formula  space group  case  method  remark  resistivity from phonons at 300 K (in the basal plane) [μΩ cm]  resistivity from phonons at 300 K (along c) [μΩ cm]  electron-phonon coupling constant λ  electrons' mean free path at 300 K [nm]  lab value
CoCu2In  P4/mmm  -  DFT-r2SCAN  doubtful: the run may have ended in a false, metastable or unconverged electronic or spin state  9.871  20.14  0.158  14.58  -
HfNb2N3  P-6m2  -  DFT-r2SCAN  -  37.08  82.74  0.453  5.843  -
TaAu  P4/mmm  3 + 3 superlattice  DFT-r2SCAN  -  23.46  35.81  0.367  6.399  -
La2Cu2I  P-6m2  on the lattice of La2Ni2I  DFT-r2SCAN  -  77.13  501.8  0.683  2.373  -
indium  I4/mmm  +2% uniaxial strain along [001]  DFT-PBEsol  -  7.269  7.229  0.829  10.50  unstrained In (I4/mmm): resistivity 8.33 μΩ cm (in the basal plane, 298 K), resistivity 7.94 μΩ cm (along c, 298 K), electron–phonon coupling constant 0.805 (inversion of superconducting tunnelling spectra)
ordered Y2Si0.5Ge0.5S  I-4m2  -  DFT-r2SCAN  doubtful  34.98  32.19  0.117  19.48  -
ZrSnTe  P4/nmm  -  DFT-PBEsol  -  22.28  160.5  0.136  13.48  -
Y2ZrZn  P4mm  on the lattice of Sc2ZrZn  DFT-r2SCAN  doubtful  108.2  169.0  1.671  1.182  -